First-principles data

1. LiMnO2 [Fddd, orthorhombic], (001) biaxial strain, ε = -1.5%: PBEsol maximum first-shell O–neighbour separation r_max 2.346 angstrom, perpendicular strain ε⊥ along the (001) normal 2.077 %
2. Hg6Si2O7 [C2/m, monoclinic]: PBE+D3(BJ) computed smallest valence-to-conduction band gap at the same k-point 1.613 eV
3. antifluorite Rb2S [Fm-3m, cubic], at 1 gigapascals: HSE06@PBE computed energy gap 3.1 eV
4. WNb [Pm-3m, cubic], at 4 gigapascals: PBEsol (remark: without LO-TO splitting) highest phonon wavenumber at q = 0 (without LO–TO splitting) 244 cm⁻¹
5. HfS2 [P63/mmc, hexagonal]: PBE+D3(BJ) (remark: doubtful) density of electronic states g(E) within roughly 0.2 eV on either side of the Fermi level 0.097 states/eV per atom
6. Zr4RuPt3Si4 [Pm, monoclinic]: SevenNet-0 (machine-learned potential) atomic volume 17 Å³ per atom
7. SnGeO4 [Cmmm, orthorhombic], biaxially strained by +1% in the (001) plane, cell otherwise fixed: PET-MAD-S 1.6 (machine-learned potential) (remark: without LO-TO splitting) highest phonon wavenumber at q = 0 (without LO–TO splitting) 777 cm⁻¹
8. SiS2-type BeCl2, uniaxially strained by +4.5% along [001], zero transverse strain: rev-vdW-DF2 computed energy gap 6.2 eV
9. AlNbSe2Te2 [P-6m2]: r²SCAN+D3(BJ) density of electronic states g(E) within roughly 0.2 eV on either side of the Fermi level 1.074 states/eV per atom
10. ZrV2TaSi8 [C222, orthorhombic]: WC (remark: doubtful: it includes the strain energy of another functional's geometry) formation energy -0.5 eV atom⁻¹
11. CsCl-type FeRh: SCAN atomic volume 13 Å³ per atom; vs experiment: volume = 13.41 Å³/atom (diffraction)
12. rhombohedral perovskite BiAlO3, (0001) biaxial strain, ε = +1%: r2SCAN strain energy per atom 2.575 meV/atom, average in-plane stress (tensile positive) 4.076 GPa
13. La2WS6 [R-3, rhombohedral]: optB88-vdW (remark: without LO-TO splitting) highest phonon wavenumber at q = 0 (without LO–TO splitting) 400 cm⁻¹
14. Ge4Se3S [P-1, triclinic]: PET-MAD-S 1.6 (machine-learned potential) (remark: doubtful: it includes the strain energy of another functional's geometry) configurational energy (Pm ordering taken as zero) -1.003 meV/atom
15. HfTe2 [P-3m1]: vdW-DF-cx density of electronic states g(E) within roughly 0.2 eV on either side of the Fermi level 0.261 states/eV per atom, average band velocity magnitude at EF 4.530 10⁵ m/s
16. SnS2O6 [Pa-3, cubic]: SevenNet-l3i5 (machine-learned potential) B0 43 GPa
17. FeCoGeSi [P21, monoclinic]: PBE atomic volume 12 Å³ per atom
18. Sc3Si6N11 [P4bm, tetragonal]: r²SCANh computed smallest valence-to-conduction band gap at the same k-point 3.742 eV
19. PdSeS [P21/c, monoclinic], -2% axial strain in the [001] direction: rev-vdW-DF2 (remark: doubtful: the gap is so narrow that the bands may be crossed or inverted) computed smallest valence-to-conduction band gap at the same k-point 0.559 eV; vs experiment: unstrained PdSeS (alloy, Pbca): band gap = 0.65 eV
20. Ga3AlO6 [Cm, monoclinic]: HSE06@PBE computed energy gap 4.5 eV; vs experiment: Al0.5Ga1.5O3 (alloy, monoclinic beta, C2/m): band gap = 5.15 eV (film, XPS energy loss onset)
21. TiBiFe2O6 [R3, rhombohedral], -1.5% axial strain in the [0001] direction: PBEsol (remark: not the ground state) atomic volume 11 Å³ per atom
22. Li3Al2 [R-3m, rhombohedral], in the unit cell of Li3In2: PBE mean nearest-neighbor separation 2.866 angstrom, ⟨d⟩ from the Al site to its 14 NNs 3.103 angstrom
23. W2SSe3 [P3m1]: PBE+D3(BJ) atomic volume 19 Å³ per atom
24. TiNbO4 [Pmn21, orthorhombic]: PBE formation energy -2.8 eV atom⁻¹